Calculated properties

Ag₂Se₂SiTe₂Zn (Fmm2) by r²SCAN -> atomic volume 27.0 A^3/atom
MgPb₅S₃Se₃ (P4/mmm) by HSE -> atomic volume 26.9 A^3/atom
half-Heusler BiCoZr by LDA -> atomic volume 18.9 A^3/atom
Ba₂CaMgN₈ (C2) by r²SCAN -> atomic volume 15.9 A^3/atom
Al₂S₂Se (C2/m) by PET-MAD-S 1.6+D3(BJ) (machine-learned potential) -> atomic volume 21.0 A^3/atom
MgRhScZn (F-43m) by r²SCAN -> atomic volume 16.5 A^3/atom
rocksalt InSe by GAM -> atomic volume 28.7 A^3/atom
Ni₈PbSn₃Yb₄ (P4/mmm) by GGA-PBEsol -> atomic volume 16.7 A^3/atom
Pd₃Ta (P6₃/mmc) by PET-OMat-S (machine-learned potential) -> atomic volume 15.5 A^3/atom; vs experiment: Pd3Ta (I4/mmm): volume 15.01 Å³/atom (diffraction)
LaLu₃Ni₄Sn₂ (Amm2) by PET-OMat-S (machine-learned potential) -> atomic volume 19.6 A^3/atom
Co₂Cu₂Fe₂GeSn₃ (Pmm2) by GGA-PBEsol -> atomic volume 14.4 A^3/atom
Si (P21/m) by HSE -> atomic volume 20.7 A^3/atom; vs experiment: Si (Fd-3m): volume 20.02 Å³/atom (300 K, diffraction)
GaPt₂SbTi₂ (I-42d) by r²SCAN -> atomic volume 18.8 A^3/atom
SrCa4O5 (C2/m) by HSE -> atomic volume 14.5 A^3/atom
Au₂Pd₂Ti₃Zr₅ (Imm2) by r²SCAN -> atomic volume 19.1 A^3/atom
Rh3CoRu3Ti (Pmm2) by GGA-PBEsol -> atomic volume 13.3 A^3/atom
CaFeGe₂Ir (I-4m2) by GGA-PBEsol -> atomic volume 16.9 A^3/atom
K₄PbSnZn₂ (Amm2) by r²SCAN -> atomic volume 35.6 A^3/atom
PbPd₇Sn₇ (Pm) by PET-MAD-S 1.6 (machine-learned potential) -> atomic volume 20.5 A^3/atom
Al₅BaZn₂ (Immm) by PET-MAD-S 1.6 (machine-learned potential) -> atomic volume 19.9 A^3/atom
Ti (Im-3m) by r²SCAN -> atomic volume 17.2 A^3/atom; vs experiment: volume 17.68 Å³/atom (298 K, diffraction)
triclinic CuO₄W by GGA-PBEsol (remark: not the ground state) -> atomic volume 11.1 A^3/atom; vs experiment: volume 11.10 Å³/atom (diffraction)
Y4SnSbSe2 (P2/m) by LDA -> atomic volume 25.4 A^3/atom
SnSSe (Pccm) by PET-MAD-S 1.6+D3(BJ) (machine-learned potential) -> atomic volume 30.7 A^3/atom